| Crystal | experiment | Method | Mean atomic volume [Å3/atom] |
|---|---|---|---|
| wurtzite ZnO | volume = 11.90 Å³/atom (298 K, diffraction) | r2SCAN+D3(BJ) | 11.7 |